1. zinc-blende aluminium phosphide (F-43m), applied [001]–[110] shear of +1.5%: GW (G0W0@PBE) calculated smallest direct gap 4.084 eV; vs experimental value: unstrained AlP (cubic, F-43m): smallest direct gap 3.6 eV (4.2 K, at Γ point)
2. wurtzite boron nitride, (11-20) in-plane biaxial strain of -0.8%: GFN1-xTB (tight binding) calculated smallest direct gap 9.650 eV; vs experimental value: BN (hexagonal (layered), P63/mmc): smallest direct gap 6.42 eV (film, 300 K, photocurrent excitation spectroscopy)